Computed values

crystal, symmetry, system, method, remark, result, expt.
rutile SnO2, -, +2% (100) biaxial strain, DFT-r2SCAN, -, theoretical band gap 1.51 eV, unstrained SnO2 (P42/mnm): band gap 3.6 eV (bulk)
CdMgZnSSe2, Cc, uniaxially strained by +0.75% along [010], DFT-PBEsol, -, V/N 24.3 Å3/atom, -
Mn2Ge, P6_3/mmc, +1% (0001) biaxial strain, DFT-HSE06, doubtful; without LO-TO splitting, highest Γ-point phonon frequency 210 cm^-1, -
WNbAl10, P312, -, r2SCAN+rVV10, -, density of states within about 0.4 eV of the Fermi energy 0.368 states/eV per atom, -
AlAgSeS, P3m1, -, DFT-HSE06, -, theoretical band gap 1.89 eV, -
LiTi2As3, P-4m2, -, DFT-HSE06, -, ΔEf -0.72 eV/atom, -
Ti2V2CN3, Cmmm, -, HISS, -, theoretical band gap 0.00 eV, -
SrNiRuGe2, I-4m2, "under biaxial strain of +3% in the (001) plane, other dimensions fixed", DFT-PBEsol, -, theoretical band gap 0.00 eV, -
Ni2CuAl3, P2/m, -, EAM (force field), -, V/N 13.5 Å3/atom, -
SnPbMg2SeTe3, Pm, -, BEEF-vdW, -, ΔEf -0.64 eV/atom, -
LiF, P6_3/mmc, -, DFT-r2SCAN, -, theoretical lowest direct bandgap 8.530 eV, "LiF (Fm-3m): band gap 13.6 eV (direct, at zone centre)"
HgInPTe, R3m, +1.5% (10-10) biaxial strain, HSE12s, -, V/N 30.4 Å3/atom, -
MoP2, C2/m, -, HISS, -, θD from the mean sound velocity 663.5 K, -
AuGeSb, P3m1, -, DFT-r2SCAN, -, lowest zone-centre optic mode frequency (negative when imaginary) 91.53 cm^-1, -
beta-TeO3, -, -, DFT-PBEsol, -, V/N 11.8 Å3/atom, volume 11.35 Å³/atom (diffraction)
MgIn2SeSTe2, P1, -, DFT-HSE06, -, theoretical lowest direct bandgap 1.918 eV, -
Na2GeBr2Cl2, Cmmm, +1% uniaxial strain along [010], PBE0, -, theoretical lowest direct bandgap 4.566 eV, -
In5GaS8, I-4, -, DFT-HSE06, -, theoretical band gap 0.00 eV, -
TaWAu8, Cmmm, -, SOGGA, -, V/N 16.6 Å3/atom, -
ErRh2PtB, P4/mmm, -, PET-OMat-S (machine-learned potential), -, GH 73.53 GPa; Hill Young's modulus EH 195.1 GPa; second-order elastic constant C11 307.6 GPa; second-order elastic constant C12 132.9 GPa; second-order elastic constant C13 116.8 GPa; second-order elastic constant C33 343.1 GPa, -
PbSi2Ge2, Cm, -, PET-MAD-S 1.6 (machine-learned potential), without LO-TO splitting, highest Γ-point phonon frequency 396 cm^-1, -
CaCP2, R-3m, -, DFT (LDA), doubtful, me* 0.19 m_e, -
CsAlTe2, C2/c, -, DFT-r2SCAN, -, ΔEf -1.02 eV/atom, -
MgHf2B6, P6/mmm, -, DFT-PBEsol, -, ΔEf -0.74 eV/atom, -
In5Al2As4P3, R3m, +2.25% shear deformation between [1-100] and [0001], DFT-r2SCAN, without LO-TO splitting, highest Γ-point phonon frequency 435 cm^-1, -
CrCuTe4, P2/m, -, DFT-r2SCAN, -, theoretical band gap 0.00 eV, -
MgCoGa, I4mm, -, DFT-r2SCAN, -, second-order elastic constant C12 71.44 GPa; second-order elastic constant C13 54.96 GPa; second-order elastic constant C33 116.4 GPa; second-order elastic constant C44 79.49 GPa; highest spin moment of any atom 0.866 μ_B; Poisson's ratio νH in the Hill approximation 0.214, -
BaAlSb2O8, P-3m1, -, r2SCAN+D4, -, density of states within about 0.4 eV of the Fermi energy 0.780 states/eV per atom, -
Cu3Sn, I4/mmm, -, r2SCAN+SOC, -, density of states within about 0.2 eV of the Fermi energy 0.222 states/eV per atom; mean Fermi speed 10.26 10⁵ m/s, -
In3GaAsSb3, R3m, -, DFT-HSE06, -, ΔEf -0.24 eV/atom, -
Au2AgZn, C2/m, -, r2SCAN+rVV10, -, density of states within about 0.2 eV of the Fermi energy 0.270 states/eV per atom; mean Fermi speed 11.13 10⁵ m/s, -
K2AgI2Br, Immm, -, DFT-PBEsol, -, V/N 35.1 Å3/atom, -